With r2SCAN+rVV10, we obtain for wurtzite AlN alloyed with Ca and Ta at 4.17% and 2.08% of the cation sites, respectively (stress-free, one quasi-random Al45Ca2TaN48 cell) (remark: not checked against measurements) a lattice constant a of 3.140 Å and a lattice constant c of 5.006 Å. Calculations on rock salt Ga0.75Sc0.25N with compensating vacancies on 4.17% of the cation sites and compensating vacancies on 4.17% of the N sites (stress-free, one quasi-random Ga34Sc12N46 cell) with LDA yield a lattice constant a of 4.284 Å. Calculations on wurtzite AlN doped with 8.33% Gd on the cation sites ((0001) film at +2% biaxial strain, one quasi-random Al44Gd4N48 cell) with r²SCAN (remark: not checked against measurements) yield a lattice constant a of 3.236 Å and a lattice constant c of 4.973 Å. With r2SCAN+rVV10, we obtain for layered hexagonal (held flat) AlN with Mg on 16.7% of the cation sites and Ta on 8.33% of the cation sites (clamped to the wurtzite phase's (0001) plane at 0% biaxial strain, one quasi-random Al36Mg8Ta4N48 cell) (remark: not checked against measurements) a lattice constant a of 3.180 Å and a lattice constant c of 4.429 Å. Calculations on wurtzite GaN alloyed with Zn and Si at 8.33% and 8.33% of the cation sites, respectively ((0001) film at -2% biaxial strain, one quasi-random Ga40Zn4Si4N48 cell) with LDA (remark: not checked against measurements) yield a lattice constant a of 3.075 Å and a lattice constant c of 5.176 Å. With r2SCAN+rVV10, we obtain for chromium-doped AlN, hexagonal BN-like polymorph with planarity enforced, 41.7% cation-site doping (stress-free, one quasi-random Al28Cr20N48 cell) (remark: not checked against measurements; an electronic state is unsure) a lattice constant a of 3.363 Å and a lattice constant c of 4.126 Å. With r²SCAN, we obtain for NiSi (Pmmn) (with the a axis shorter than b) a lattice constant a of 2.9519 Å, a lattice constant b of 3.2825 Å and a lattice constant c of 4.6689 Å. Experimentally, it has a = 3.021 Å (synchrotron powder XRD, on the paper's own axes). With r²SCAN, we obtain for gadolinium-doped AlN, hexagonal BN-like polymorph with planarity enforced, 16.7% cation-site doping (clamped to the wurtzite phase's (0001) plane at 0% biaxial strain, one quasi-random Al40Gd8N48 cell) (remark: not checked against measurements) a lattice constant a of 3.232 Å and a lattice constant c of 4.801 Å. With PBEsol, we obtain for perovskite BaTiO3 with 1 Al for Ti and 1 Ta for Ti in 8 formula units (lowest arrangement found, stress-free, space group Cm, pseudocubic axes a ≤ b ≤ c) (remark: not checked against measurements) a lattice constant a of 3.982 Å, a lattice constant b of 3.982 Å, a lattice constant c of 3.990 Å, a volume per formula unit of 63.25 Å³, a mean bond angle at the anions that join octahedra of 175.2 degrees and a largest deviation of a cell angle from 90° of 0.1 degrees. With LDA, we obtain for B1-phase GaN with Sc occupying 25% of cation sites (stress-free, one quasi-random Ga36Sc12N48 cell) a lattice constant a of 4.253 Å. Calculations on HfOs₂ Laves phase with r²SCAN yield a lattice constant a of 5.177 Å and a lattice constant c of 8.536 Å. In the lab, HfOs2 (P63/mmc) shows a = 5.184, c = 8.468 Å (C14). Calculations on Hf₃Ir₅B₂ (P4/mbm) with r²SCAN yield a lattice constant a of 9.235 Å and a lattice constant c of 3.377 Å. Experiment gives it a = 9.261, c = 3.323 Å (diffraction). With PBEsol, we obtain for Ruddlesden-Popper-type Ca₄Zr₃O₁₀ (stress-free, space group P21/c, the ideal Ruddlesden-Popper cell's axes a ≤ b) (remark: the Ruddlesden-Popper cell can't hold tilts that may lower it) a lattice constant a of 4.016 Å, a lattice constant b of 4.016 Å, a lattice constant c of 27.800 Å and a volume per formula unit of 224.06 Å³. Calculations on polar Pca2₁ HfO₂ containing Gd on 12.5% of cation sites together with compensating O-site vacancies on 3.12% of O sites ((111) film at +2% biaxial strain, one quasi-random Hf28Gd4O62 cell) with PBEsol (remark: not checked against measurements) yield a lattice constant a of 5.280 Å, a lattice constant b of 5.112 Å and a lattice constant c of 5.140 Å. Calculations on PtTl₂ (I4/mcm) with r²SCAN yield a lattice constant a of 6.936 Å and a lattice constant c of 5.638 Å. In the lab, PtTl2 (I4/mcm) shows a = 6.822, c = 5.563 Å (CuAl2 type). With r²SCAN, we obtain for wurtzite AlN with Zn on 16.7% of the cation sites and Ti on 16.7% of the cation sites ((0001) film at +2% biaxial strain, one quasi-random Al32Zn8Ti8N48 cell) (remark: not checked against measurements) a lattice constant a of 3.231 Å and a lattice constant c of 4.953 Å.